According to DFT-PBEsol, AlAuFeMn (space group #216) has a minimum optical phonon frequency ω_min at the Γ point (imaginary modes negative) of 168.5 1/cm.
According to PBE+D3(BJ), 3R-MoS2 (space group R3m) (at 2 GPa) has a minimum optical phonon frequency ω_min at the Γ point (imaginary modes negative) of 291.3 1/cm and an orientationally averaged electronic relative permittivity ε_r,∞ of 13.78. Experiment gives MoS2 (P63/mmc) at ambient pressure an electronic permittivity of 15.2 (single crystal, in the basal plane, oscillator fit to polarized infrared reflectance).
At the MACE-MPA-0 (machine-learned potential) level, O₄TiW (space group #65) (remark: doubtful: it relaxed to a cell whose proportions differ from the given one's by over 8%) shows a minimum optical phonon frequency ω_min at the Γ point (imaginary modes negative) of -140.4 1/cm.
According to DFT-PBEsol, β-N₄Si₃ (at 2.5 gigapascals) has a minimum optical phonon frequency ω_min at the Γ point (imaginary modes negative) of 171.9 1/cm and an orientationally averaged electronic relative permittivity ε_r,∞ of 4.297. Measurements on N4Si3 (P63/m) at ambient pressure find an electronic permittivity of 4.
At the DFT-PBEsol level, Bi₂CaMg₂ (space group #164) shows a minimum optical phonon frequency ω_min at the Γ point (imaginary modes negative) of 57.22 1/cm.
According to DFT-PBEsol, CdMoO₆Si (space group #149) has a minimum optical phonon frequency ω_min at the Γ point (imaginary modes negative) of -39.19 1/cm, an orientationally averaged electronic relative permittivity ε_r,∞ of 5.442, a zero-frequency electronic refractive index (directional average) of 2.333 and a double refraction (n_e − n_o) of -0.275.
According to revPBE, a sheet of MoSSe (+4.8% in-plane biaxial strain) has a minimum optical phonon frequency ω_min at the Γ point (imaginary modes negative) of 108.1 1/cm.
At the PET-OMAD-S (machine-learned potential) level, MoN₂Ta (space group #123) shows a minimum optical phonon frequency ω_min at the Γ point (imaginary modes negative) of -341.9 1/cm.
According to MACE-MPA-0 (machine-learned potential), AgCrO₂ (space group #166) (lattice fixed to that of NaCrO₂) has a minimum optical phonon frequency ω_min at the Γ point (imaginary modes negative) of -30.33 1/cm.
According to PET-MAD-S 1.6 (machine-learned potential), InGaN2 (space group P3m1) has a minimum optical phonon frequency ω_min at the Γ point (imaginary modes negative) of 111.5 1/cm.
At the PET-OMat-S (machine-learned potential) level, AlN₃ScY (space group #156) shows a minimum optical phonon frequency ω_min at the Γ point (imaginary modes negative) of 139.2 1/cm.
According to DFT-r2SCAN, LaNbO₄ (space group #115) has a minimum optical phonon frequency ω_min at the Γ point (imaginary modes negative) of -238.6 1/cm.
At the DFT-PBEsol level, vacancy-ordered double perovskite Cl₆Cs₂Sn (space group #225) (+2% (001) biaxial strain) shows a minimum optical phonon frequency ω_min at the Γ point (imaginary modes negative) of 43.36 1/cm.
According to PET-MAD-S 1.6 (machine-learned potential), ordered Ga₀.₈Al₀.₂As₀.₄Sb₀.₆ (space group #160) has a minimum optical phonon frequency ω_min at the Γ point (imaginary modes negative) of 37.33 1/cm.
According to SevenNet-0 (machine-learned potential), Ga (space group Cmce) (+1% biaxial strain in the (100) plane, other dimensions held) (remark: doubtful: it relaxed to a cell whose proportions differ from the given one's by over 8%) has a minimum optical phonon frequency ω_min at the Γ point (imaginary modes negative) of 60.34 1/cm.
According to DFT-PBEsol, ordered Ta₀.₅Nb₀.₅Sb (space group #44) has a minimum optical phonon frequency ω_min at the Γ point (imaginary modes negative) of 105.2 1/cm.
At the MACE-MPA-0 (machine-learned potential) level, Ag₂Mg (space group #63) shows a minimum optical phonon frequency ω_min at the Γ point (imaginary modes negative) of 23.96 1/cm.
At the SevenNet-l3i5 (machine-learned potential) level, GeSi₅W₃ (space group #8) shows a minimum optical phonon frequency ω_min at the Γ point (imaginary modes negative) of 90.49 1/cm.
According to PET-OMAD-S (machine-learned potential), ordered W₀.₅Mo₀.₅S₃ (space group #51) (remark: doubtful: it relaxed to a cell whose proportions differ from the given one's by over 8%) has a minimum optical phonon frequency ω_min at the Γ point (imaginary modes negative) of -94.76 1/cm.
At the MACE-MPA-0 (machine-learned potential) level, HfO₈Ta₃ (space group #65) shows a minimum optical phonon frequency ω_min at the Γ point (imaginary modes negative) of -172.8 1/cm.
According to DFT-PBEsol, HfSi (space group #65) has a minimum optical phonon frequency ω_min at the Γ point (imaginary modes negative) of 97.02 1/cm.
According to DFT-PBE, CuAlCr4S8 (space group F-43m) has a minimum optical phonon frequency ω_min at the Γ point (imaginary modes negative) of 120.1 1/cm.
At the PET-OMat-S (machine-learned potential) level, Cu2OSe (space group C2) shows a minimum optical phonon frequency ω_min at the Γ point (imaginary modes negative) of 127.0 1/cm.
At the DFT-PBE level, In₃PSb₂ (space group #119) shows a minimum optical phonon frequency ω_min at the Γ point (imaginary modes negative) of 35.22 1/cm.